crystal	symmetry	case	theory	remark	result	measured
monoclinic Sc4AsP2Bi	P2/m, no. 10	-	LDA	doubtful: it includes the strain energy of another functional's geometry	formation energy from the elements -1.3 eV atom⁻¹	-
trigonal NbMoSe3Te	P3m1, no. 156	-	rVV10	-	second-order elastic constant C33 55.87 GPa; second-order elastic constant C44 9.67 GPa; VRH Poisson's ratio 0.283	-
tetragonal Ti3Se2	I4/mmm, no. 139	-	rMS-RPBEl	-	theoretical VBM–CBM gap 0.0 eV	-
orthorhombic ScIn2AlN4	Cmmm, no. 65	under uniaxial strain of -3% in the [001] direction	HSE06	-	theoretical VBM–CBM gap 2.2 eV	-
monoclinic CaZnAs	C2/m, no. 12	-	r2SCAN	-	a-axis length 10.03 Å; lattice parameter b 4.214 Å; c-axis lattice parameter 6.535 Å; D_calc 4.407 g/cm³; mean nearest-neighbour distance 2.678 Å; average bond length from Zn to its 4 closest atoms 2.594 Å	-
tetragonal Li2AgSbS4	I-42m, no. 121	cell parameters taken from Li2AgAsS4	optB88-vdW	-	theoretical VBM–CBM gap 1.4 eV	-
TiIrBi	F-43m	-	PBEsol	doubtful	relative permittivity ε_r (electronic contribution, averaged over directions) 22.02; isotropically averaged refractive index n(λ → ∞) 4.692	-
tetragonal Ta3Si4	I4/mmm, no. 139	-	PBEsol	-	compression modulus 194 GPa	-
Pt2AuAl	P4/mmm	-	r2SCAN	without LO-TO splitting	highest-frequency Γ mode without LO–TO splitting 198 cm^-1	-
triclinic Ti2Sn2Te3SSe4	P1, no. 1	sheared by +2.4% between the [010] and [001] axes	PBEsol	-	strain energy 0.512 meV/atom; shearing stress (τ) 0.226 GPa	-
monoclinic Rh3CoGa2	P2/m, no. 10	-	HSE06	-	formation energy from the elements -0.8 eV atom⁻¹	-
tetragonal tantalum phosphide (TaP)	I41md, no. 109	(001) plane strained biaxially by +1.6%	PBEsol	-	theoretical VBM–CBM gap 0.0 eV	unstrained TaP (I41md): band gap 0 eV (metallic, no gap)
monoclinic ordered Sc0.25Al0.75N	Pm, no. 6	-	r2SCAN	-	average bond length from Al to its 4 closest atoms 1.912 Å	-
ilmenite-type magnesium titanate	-	under uniaxial strain of -3.6% in the [1-100] direction	r2SCAN	-	lowest Γ-point phonon frequency excluding acoustic modes (imaginary reported as negative) 225.3 cm^-1; relative permittivity ε_r (electronic contribution, averaged over directions) 4.374; isotropically averaged refractive index n(λ → ∞) 2.091	unstrained MgTiO3 (geikielite (hexagonal), R-3): refractive index 2.19 (mean index)
monoclinic AlGeTe3	C2/m, no. 12	-	evGW@r2SCAN	-	theoretical VBM–CBM gap 1.9 eV	-
tetragonal YZnGa5	P4/mmm, no. 123	-	HSE06	-	lowest Γ-point phonon frequency excluding acoustic modes (imaginary reported as negative) 50.73 cm^-1	-
monoclinic In3GaTe2SeS	Cm, no. 8	sheared by +2.25% between the [001] and [010] axes	r2SCAN+D3(BJ)	-	mean nearest-neighbour distance 2.592 Å; shortest Te nearest-neighbour distance 2.664 Å; distance from Te to its farthest first-shell neighbor 2.836 Å	-
orthorhombic W5Au	Cmmm, no. 65	-	r2SCAN	-	D_calc 19.21 g/cm³; mean nearest-neighbour distance 2.731 Å; a-axis length 4.429 Å; lattice parameter b 13.28 Å; c-axis lattice parameter 3.281 Å; mean first-shell distance ⟨R⟩ for the W site 2.913 Å	-
monoclinic magnesium metastannate (MgSnO3)	P21/m, no. 11	-	HSE06	-	lowest Γ-point phonon frequency excluding acoustic modes (imaginary reported as negative) 93.73 cm^-1	-
Hg2Zn3S3Se2	R3m	-	Stillinger-Weber (force field)	-	Voigt–Reuss–Hill shear modulus 25.58 GPa; Young's modulus E in the Hill approximation 68.91 GPa; second-order elastic constant C11 112.2 GPa; second-order elastic constant C12 57.29 GPa; second-order elastic constant C13 55.09 GPa; second-order elastic constant C33 115.6 GPa	-
rhombohedral Co2PdSn4	R-3m, no. 166	(0001) plane strained biaxially by +1.5%	MACE-MPA-0 (machine-learned potential)	-	lowest Γ-point phonon frequency excluding acoustic modes (imaginary reported as negative) 76.55 cm^-1	-
orthorhombic In5PAs2Sb2	Imm2, no. 44	-	r2SCAN	-	volume 30 Å^3/atom	-
LiThNS	R-3m	-	PBEsol	-	second-order elastic constant C13 51.35 GPa; second-order elastic constant C33 131.2 GPa; second-order elastic constant C44 53.32 GPa; VRH Poisson's ratio 0.269; polycrystalline longitudinal sound velocity 4.843 km/s; transverse wave speed c_T in a polycrystalline solid 2.722 km/s	-
Ti2AlN MAX phase	-	+2% uniaxial deformation along [1-100], cell otherwise fixed	HSE06	-	lowest Γ-point phonon frequency excluding acoustic modes (imaginary reported as negative) 108.4 cm^-1	-
triclinic MnAs4	P-1, no. 2	-	HSE06	-	theoretical VBM–CBM gap 1.2 eV	-
Cu4SnGeS6	Cm	+3% biaxial strain in the (100) plane, other dimensions held	PBEsol	-	lowest Γ-point phonon frequency excluding acoustic modes (imaginary reported as negative) 63.03 cm^-1	-
Pd3Cu	I4/mmm	-	HSE06	-	average electron speed at the Fermi level 3.861 10⁵ m/s	-
rhombohedral BeCdZn2S4	R3m, no. 160	(0001) in-plane biaxial strain of +3%, no out-of-plane cell relaxation	PBEsol	-	strain energy 16.80 meV/atom; average of the two in-plane principal stresses (tension taken as positive) 4.394 GPa	-
LiGeTaO5	C2/c	-	PBEsol	-	volume 12 Å^3/atom	volume 12.59 Å³/atom (diffraction)
tetragonal YNi2Si2	I4/mmm, no. 139	(110) in-plane biaxial strain of +2%, no out-of-plane cell relaxation	PET-OMAD-S (machine-learned potential)	without LO-TO splitting	highest-frequency Γ mode without LO–TO splitting 352 cm^-1	-
hexagonal ScPtP	P-6m2, no. 187	-	mBEEF	-	DOS within ~0.2 eV of E_F 0.375 states/eV per atom; average electron speed at the Fermi level 5.516 10⁵ m/s	-
orthorhombic Rb3K3OSe2	Fmm2, no. 42	-	BEEF-vdW	-	hole conductivity effective mass (directional harmonic mean) 0.825 m₀	-